Simulation summary

Task: estimate the PBE+rVV10L result for a sheet of B2CTe (space group P3m1) (3 layers).
Answer: calculated energy gap 0.0 eV

Q: What does HSE06@PBE give for the (11-20) GeS surface (space group No. 160) (thickness t = 5.6 Å)?
A: The calculated energy gap is 1.1 eV.
Measurements on bulk GeS (Pnma) find a band gap of 1.7 eV (approximate value).

Q: What does GGA-PBEsol give for the (100) ordered Mg0.2Zn0.8O surface (space group No. 82) (thickness t = 14.4 Å)?
A: The calculated energy gap is 1.1 eV.
In the lab, Mg0.2Zn0.8O (wurtzite, P63mc) shows a band gap of 3.58 eV (film, 300 K, UV-Vis transmittance and reflectance).

Task: estimate the LAK result for ordered Sn0.25Si0.75 (space group No. 156).
Answer: calculated energy gap 0.5 eV

Task: estimate the PBE0@PBE result for thortveitite-type In2Ge2O7 (space group No. 12).
Answer: calculated energy gap 4.4 eV
Measurements on In2Ge2O7 (C2/m) find a band gap of 4.43 eV.

Task: estimate the rev-vdW-DF2 result for a (100)-oriented slab of SnP (ca. 12 Å thick, outermost tin exchanged for germanium).
Answer: calculated energy gap 0.0 eV

Q: What does GGA-PBEsol give for Pb8Se3STe4 (space group No. 139)?
A: The calculated energy gap is 0.0 eV.

Q: What does GGA-PBE give for the (100) Li2ScInO4 surface (space group No. 119) (thickness t = 6.4 Å)?
A: The calculated energy gap is 2.6 eV.

Task: estimate the LDA result for the (110) ordered W0.5Mo0.5 surface (space group No. 67) (thickness t = 5.1 Å).
Answer: calculated energy gap 0.0 eV

Task: estimate the HSE06@PBE result for the (11-20) InAlCTe surface (space group No. 160) (thickness t = 7.7 Å).
Answer: calculated energy gap 1.6 eV

Task: estimate the GGA-PBEsol result for a (100) film of ZrO2 (about 8 Å thick, with Se for the outermost O).
Answer: calculated energy gap 1.8 eV

Task: estimate the GGA-PBEsol result for a 2D slab of Si7C.
Answer: calculated energy gap 0.0 eV

Task: estimate the GFN1-xTB (tight binding) result for ordered AgBr0.75Cl0.25 (space group No. 221).
Answer: calculated energy gap 1.7 eV

Q: What does LDA give for ordered Ge0.25Si0.75 (space group No. 156)?
A: The calculated energy gap is 0.3 eV.

Task: estimate the optB86b-vdW result for a 2D slab of YCl3 (space group No. 12) (N = 2 layers).
Answer: calculated energy gap 4.8 eV

Task: estimate the HSE06 result for a (11-20)-oriented slab of CdSiP2 (approximately 8 Å thick, indexed in the ordered unit cell, with As on the outermost P sites).
Answer: calculated energy gap 1.1 eV